DFT results

| Crystal | Space group | System | Method | Remark | Result | measured |
|---|---|---|---|---|---|---|
| high-pressure clinoenstatite (MgSiO3) | C2/c | - | optPBE-vdW | - | lowest optical-branch frequency at the BZ center (negative for an imaginary mode) 164.8 cm^-1 | - |
| As1 Be2 Na2 P1 | C2/m, No. 12 | - | DFT (LDA) | - | me* 0.55 m0 | - |
| Ag5 Mg1 Sr1 | I-4m2, No. 119 | uniaxial strain ∥ [001]: -1.5% | DFT-r2SCAN | without LO-TO splitting | highest Γ-point phonon frequency 270 cm^-1 | - |
| Cs1 F6 Hg1 Rb1 | P3m1, No. 156 | - | r2SCAN+rVV10 | doubtful: the average over energy may be far from the value at the Fermi level itself, and can even change the other way | density of states within about 0.2 eV of the Fermi energy 1.070 states/eV per atom | - |
| La1 Rb1 Se2 | P-3m1, No. 164 | - | WC | - | V/N 33.5 Å³ per atom | La1 Rb1 Se2 (R-3m): volume = 33.60 Å³/atom (153 K, diffraction) |
| Cd1 Cu2 S4 Ti1 | I-42m, No. 121 | - | DFT-r2SCAN | - | ρ_calc 4.297 g/cc; ⟨dNN⟩ 2.325 Å; lattice constant a 5.504 Å; cell parameter along the c axis 10.60 Å; average Ti-site bond length (4 nearest neighbors) 2.291 Å | - |
| P1 Rh1 Ti1 | F-43m, No. 216 | - | DFT-PBEsol | - | me* 0.56 m0 | - |
| C49-TiSi2 | - | - | DFT-r2SCAN | - | longest Si–X distance (X = first-shell neighbor) 3.147 Å | - |
| InAsO4 | I41/amd | - | DFT (LDA) | - | elastic stiffness c33 377.2 GPa; elastic stiffness c44 64.64 GPa; ν (Hill average) 0.336; polycrystalline longitudinal sound velocity 6.363 km s⁻¹; polycrystalline transverse sound velocity 3.166 km s⁻¹; θD from the mean sound velocity 464.3 K | - |
| CsSrH2F | P4/mmm | at 1.5 GPa | PET-MAD-S 1.6 (machine-learned potential) | - | V/N 21.2 Å³ per atom | - |
| In1 Ni2 Pd1 | P4/mmm, No. 123 | - | DFT-PBEsol | - | density of states within about 0.2 eV of the Fermi energy 0.998 states/eV per atom; DOS spin polarization near EF -45.30 %; arithmetic mean of the Voigt and Reuss shear moduli 65.02 GPa; VRH-averaged elastic modulus E 173.5 GPa; elastic stiffness c11 232.5 GPa; elastic stiffness c12 150.7 GPa | - |
| ordered Sn0.5Ge0.25Si0.25 | P3m1, No. 156 | - | OFR2 | doubtful: it includes the strain energy of another functional's geometry | formation energy per atom 0.13 eV atom⁻¹ | - |
| Ti3AlC | Pm-3m | +2.4% biaxial strain in the (001) plane | HSE03 | - | lowest optical-branch frequency at the BZ center (negative for an imaginary mode) 203.8 cm^-1 | - |
| S3 Se2 Te1 Ti3 | R3, No. 146 | under 0.5 GPa | DFT-PBEsol | - | density of states within about 0.2 eV of the Fermi energy 0.330 states/eV per atom | - |
| Cr1 Pt4 V1 | Pmmm, No. 47 | +3% strain along the [010] axis, no transverse cell relaxation | AM05 | - | density of states within about 0.2 eV of the Fermi energy 0.905 states/eV per atom; DOS spin polarization near EF 17.70 %; maximum local spin moment 1.879 μ_B | - |
| Rh1 Ru1 | P4/nmm, No. 129 | - | HSEsol | - | computed band gap Eg 0.00 eV | - |
| Cu2 Hg1 In2 Se5 | Cm, No. 8 | - | PET-OMAD-S (machine-learned potential) | - | formation energy per atom -0.36 eV atom⁻¹ | - |
| Al2 In1 N4 Sc1 | P-4m2, No. 115 | - | PET-OMat-S+D3(BJ) (machine-learned potential) | - | elastic stiffness c44 83.22 GPa; ν (Hill average) 0.319; polycrystalline longitudinal sound velocity 7.538 km s⁻¹; polycrystalline transverse sound velocity 3.887 km s⁻¹; θD from the mean sound velocity 557.5 K | - |
| Ga1 Gd3 O1 | Pm-3m, No. 221 | -3.6% strain along the [001] axis, no transverse cell relaxation | DFT-r2SCAN | not the ground state | net magnetic moment μ 4.42 μ_B/atom | - |
| Al1 C2 W2 | Immm, No. 71 | - | HSE12s+SOC | - | V/N 11.3 Å³ per atom | - |
| Cu7 Ga1 | Fm-3m, No. 225 | - | vdW-DF3-opt1 | doubtful: the k-mesh, or the interpolation on it, may be too coarse | density of states within about 0.2 eV of the Fermi energy 0.251 states/eV per atom | - |
| Al6 Mo1 Nb1 | Cmmm, No. 65 | - | r2SCAN-L | - | density of states within about 0.2 eV of the Fermi energy 0.388 states/eV per atom | - |
| Ag3 Sn4 | R-3m, No. 166 | - | DFT-PBEsol | - | K0 71 GPa | - |
| ordered Ti0.25Hf0.25Zr0.5 | P4/mmm, No. 123 | - | DFT-r2SCAN | - | formation energy per atom 0.10 eV atom⁻¹ | - |